Calculated properties

erbium oxyorthosilicate (P2_1/c) was studied in r2SCAN (remark: without LO-TO splitting), where its ω_max(Γ) equals 1047 cm-1.
Within r²SCAN+rVV10, SrIn2P2 (P63/mmc) (remark: without LO-TO splitting) is found to have an ω_max(Γ) of 288 cm-1.
As measured, MgAl2O4 (cubic spinel, Fd-3m) has a highest zone-centre phonon of 768 cm⁻¹ (single crystal, confocal Raman). Within HSEsol, CaFe2O4-type magnesium aluminium oxide (remark: without LO-TO splitting) is found to have an ω_max(Γ) of 877 cm-1.
Within r2SCAN, ZnSc3InGa4TiO15 (C2) (remark: without LO-TO splitting) is found to have an ω_max(Γ) of 843 cm-1.
Within HSE06, Y2Zr2O7 (Ama2) (remark: without LO-TO splitting) is found to have an ω_max(Γ) of 804 cm-1.
Within HSE06, La2WO6 (P212121) (remark: without LO-TO splitting) is found to have an ω_max(Γ) of 840 cm-1.
Within HSE06, Lu2MgAl4HfO12 (Pm) (remark: without LO-TO splitting) is found to have an ω_max(Γ) of 742 cm-1.
SrY2F8 (C2/m) was studied in r²SCAN0 (remark: without LO-TO splitting), where its ω_max(Γ) equals 468 cm-1.
ordered CaHf0.5Zr0.5O3 (R3) was studied in r2SCAN (remark: without LO-TO splitting), where its ω_max(Γ) equals 662 cm-1.
Pb2Al6SnSi6O24 (P-3) was studied in r2SCAN (remark: without LO-TO splitting), where its ω_max(Γ) equals 1168 cm-1.
BiTcO5 (P-1) was studied in r²SCAN+rVV10 (remark: without LO-TO splitting), where its ω_max(Γ) equals 964 cm-1.
Within r2SCAN, Sc2HfO5 (Cmc2_1) (remark: without LO-TO splitting) is found to have an ω_max(Γ) of 740 cm-1.